Simulation summary

Task: estimate the HSEsol result for MgHg7Zn24Se32 (Cm, no. 8).
Answer: volume 23.6 Å³ per atom

Q: What does r²SCAN give for BaMo3O10 (P21/c)?
A: The volume is 13.9 Å³ per atom.

Q: What does r²SCAN give for pyrite-type GeN2?
A: The volume is 8.5 Å³ per atom.

Task: estimate the r2SCAN+rVV10 result for HgTe (F-43m, no. 216).
Answer: volume 34.7 Å³ per atom
As measured, it has a volume of 33.50 Å³/atom (diffraction).